[HSE06] B₂TeF₆ [P2₁, no. 4]: computed bandgap energy = 2.42 eV
[HSE06] Sn₆CaSr [R3̄m, no. 166]: computed bandgap energy = 0.00 eV
[r2SCAN+rVV10] Sc₃CNCl₂ [R3m, no. 160]: computed bandgap energy = 0.71 eV
[r²SCAN] CoYbSi [Pnma, no. 62]: computed bandgap energy = 0.00 eV
[HSE06] GdScO3 [Pnma]: computed bandgap energy = 6.19 eV
[r2SCAN+rVV10] SbB₃Se₆ [P1̄, no. 2]: computed bandgap energy = 2.13 eV
[r2SCAN+rVV10] CdMgGe₂As₄ [I4̄, no. 82]: computed bandgap energy = 0.78 eV
[HSE06] CuLu₂LiSe₄ [P2/m, no. 10]: computed bandgap energy = 1.94 eV
[HSE06] BiLiOTe [P4/nmm, no. 129]: computed bandgap energy = 1.02 eV
[r²SCAN] Pt₂Ca₅Ge₂ [Cmce, no. 64]: computed bandgap energy = 0.00 eV
[r²SCAN] Ti₂BC [Pmmm, no. 47], nonmagnetic calculation: computed bandgap energy = 0.00 eV
[HSE06] Sc₂Co₂Mg₃O₈ [Fmmm, no. 69]: computed bandgap energy = 3.95 eV
[r2SCAN+rVV10] BiS₂ [P2₁/m, no. 11]: computed bandgap energy = 1.35 eV; vs observed: BiS2 (C2/m): optical gap = 1.1 eV (at an unstated temperature, by UV-Vis-NIR spectroscopy)
[HSE06] YBiSc2(BO3)4 [P1]: computed bandgap energy = 5.43 eV
[HSE06] TcZn₂CdMg₁₂Te₁₆ [I4̄2m, no. 121]: computed bandgap energy = 2.40 eV
[HSE06] Sr₃SiO₅ [P6₃mc, no. 186]: computed bandgap energy = 4.21 eV
[HSE06] PKU-5 (Al4B6O15): computed bandgap energy = 7.83 eV
[DD-r2SCANH with spin-orbit coupling] TaLiN₂ [R3̄m, no. 166]: computed bandgap energy = 2.17 eV
[r2SCAN+rVV10] NO₂IrF₆ [Cmmm, no. 65]: computed bandgap energy = 0.51 eV
[HSE06] monoclinic 1T'-WTe₂: computed bandgap energy = 0.00 eV; vs observed: WTe2 (1T' monolayer, Pmn21): band gap = 0.06 eV (monolayer, film, ARPES)
[PBE0] AlY₇Si₈O₂₈ [C2, no. 5]: computed bandgap energy = 7.26 eV
[r²SCAN] TiRb₂O₃ [P1̄, no. 2]: computed bandgap energy = 4.13 eV
[r²SCAN] Mg₁₆Sr₁₅Si₁₆ [I4mm, no. 107]: computed bandgap energy = 0.00 eV
[r2SCAN+rVV10] Tl2Si2O7 [C2/m]: computed bandgap energy = 1.64 eV